We ran r²SCAN+rVV10 on titanium replacing vanadium in CsCl-type RuV (1/16 substitution) and found that its N(E) within ~0.4 eV of E_F is 1.506 states/eV per atom. When a neutral missing silver atom in trigonal Zn2Ag2SrBa (P-3m1) (periodic cell with 24 atoms) is calculated with HSE12s, the N(E) within ~0.4 eV of E_F is 0.606 states/eV per atom. When indium replacing nickel in cubic perovskite NiKF3 (1/6 substitution) is calculated with HSE06 hybrid DFT (remark: doubtful: the moment doesn't fit the electron count, so bands are partly filled on this k-mesh), the theoretical largest E_g near the Fermi energy is 4.298 eV, the theoretical energy gap between occupied and unoccupied states is 0.000 eV, the total spin moment m_s of the cell is 1.5 Bohr magnetons and the maximum atom-resolved spin moment is 1.768 Bohr magnetons. Measurements on undoped NiKF3 (cubic perovskite, Pm-3m) find a band gap of 6.2 eV (approximate value). When bismuth replacing zinc in trigonal ZnMg2O3 (P-3m1) (1/4 substitution) is calculated with r2SCAN meta-GGA, the substitution energy is 5.7 eV. We ran r2SCAN meta-GGA on the (001) cubic BiRhSe surface (P2_13) (6.3-Å-thick slab) and found that its electron work function is 4.4 eV. When the neutral oxygen interstitial in orthorhombic Pb4SeTe3 (Pmmm) (32-atom cell, chemical potentials of the pure elements) is calculated with vdW-DF2 (remark: doubtful: it includes the strain energy of another functional's geometry), the energy of formation is -0.6 eV. When lead replacing arsenic (3-fold site) in rhombohedral As3Se2 (R-3m) (1/21 substitution) is calculated with HSE06+D3(BJ), the substitution energy is -0.4 eV. We ran HSE06 hybrid DFT on TiAs (P213) and found that its theoretical electronic band gap is 0.0 eV. When TiAs (P63/mmc) is measured, the band gap is 0 eV (metallic, no gap). When MnP-type NiSi (Pnma) is calculated with DFT (PBEsol), the N(E) within ~0.2 eV of E_F is 0.258 states/eV per atom. When Li substituting for Sc in rock-salt ScSe (Fm-3m) (1 in 16) is calculated with r²SCAN+rVV10, the substitution energy is -0.4 eV. When Fe2CoPtNi2 (P4mm) is calculated with MACE-MPA-0 (machine-learned potential), the bulk modulus B_0 is 189 GPa. When monoclinic Al5P4Sb (Cm) is calculated with HSE06 hybrid DFT, the V/N is 22 Å3/atom. We ran optB88-vdW on the (110) tetragonal ZnAgAuPt surface (P4mm) (8.1-Å-thick slab) and found that its electron work function is 4.8 eV. When Co3NiCu4 (P3m1) is calculated with PET-OMat-S (machine-learned potential), the bulk modulus B_0 is 167 GPa. We ran PBEsol+D3(BJ) on a sheet of GaAlSe3 (C2/m) (2 layers) and found that its electron affinity χ is 4.5 eV. When silicon replacing aluminum (4-fold site) in monoclinic Al2Zr2Hf2C5 (Cm) (1/6 substitution) is calculated with TPSS, the N(E) within ~0.4 eV of E_F is 0.265 states/eV per atom. We ran DD-r²SCANH on a neutral missing yttrium atom (site 2 of 3) in orthorhombic Y4S3O4 (Amm2) (periodic cell with 33 atoms) and found that its theoretical largest E_g near the Fermi energy is 1.490 eV, its theoretical energy gap between occupied and unoccupied states is 1.013 eV, its total spin moment m_s of the cell is 1 Bohr magnetons and its maximum atom-resolved spin moment is 0.180 Bohr magnetons. When antiperovskite SnSr3O (Pm-3m) is calculated with DFT (PBEsol), the V/N is 27 Å3/atom. We ran MACE-MPA-0 (machine-learned potential) on rhombohedral AlIn2ScN4 (R3m) and found that its bulk modulus B_0 is 190 GPa. We ran HSE06+D3 on a two-dimensional (2D) nanosheet of trigonal InSiS3 (P-31m) (2-layer slab) and found that its ionization potential is 6.9 eV. We ran r²SCAN+rVV10 on lead replacing indium (next to 1 As and 3 Sb) in triclinic Ga2In3AsSb4 (P1) (1/9 substitution) (remark: doubtful) and found that its substitution energy is 1.1 eV. We ran r2SCAN meta-GGA on the (110) monoclinic CrWV3 surface (C2/m) (8.7-Å-thick slab) and found that its electron work function is 3.8 eV. When Bi substituting for Sn in A15 Mo3Sn (Pm-3n) (1 in 8) is calculated with r2SCAN meta-GGA, the substitution energy is 1.8 eV. When neutral antisite indium on the scandium sublattice in rhombohedral In2Sc2S (R-3m) (periodic cell with 35 atoms) is calculated with DFT (PBEsol), the N(E) within ~0.4 eV of E_F is 0.576 states/eV per atom. When a neutral missing nickel atom (site 1 of 3) in hexagonal Ni7V (P-6m2) (periodic cell with 24 atoms) is calculated with r2SCAN meta-GGA (remark: doubtful), the N(E) within ~0.4 eV of E_F is 1.167 states/eV per atom, the spin polarization P close to the Fermi level is -45.20 %, the total spin moment m_s of the cell is 4.63 Bohr magnetons and the maximum atom-resolved spin moment is 0.705 Bohr magnetons. When Hf substituting for Sn in rock-salt SnSe (Fm-3m) (6.25% Hf) is calculated with r2SCAN meta-GGA, the unit-cell parameter a is 6.008 angstrom, the average distance from the impurity site to the 6 nearest atoms is 2.732 angstrom and the change in cell volume per atom is -0.343 %. We ran BEEF-vdW on the (001) surface of LuSn2 (Cmcm) (8.5 Å film) and found that its N(E) within ~0.2 eV of E_F is 0.562 states/eV per atom. We ran DFT (PBEsol) on hexagonal Pd3Pt3Ge2Si (P-6) and found that its C33 is 207.0 GPa, its C44 is 83.85 GPa and its Poisson's ratio (Hill) is 0.389. We ran r2SCAN meta-GGA on I substituting for Br in a sheet of NbS2Br2 (1 in 12) and found that its electron affinity χ is 4.0 eV. When a neutral missing yttrium atom (9-fold site) in orthorhombic Al2InY5 (Fmmm) (periodic cell with 32 atoms) is calculated with DFT (PBEsol), the N(E) within ~0.4 eV of E_F is 1.103 states/eV per atom. We ran PET-OMAD-S (machine-learned potential) on a neutral missing platinum atom (next to 8 Pt and 4 Rh) in tetragonal AuPt6Rh (P4/mmm) (32-atom cell, chemical potentials of the pure elements) and found that its energy of formation is 1.2 eV. We ran r2SCAN meta-GGA on the (010) monoclinic AlIn4P2As3 surface (Cm) (6.3-Å-thick slab) and found that its electron affinity χ is 4.5 eV.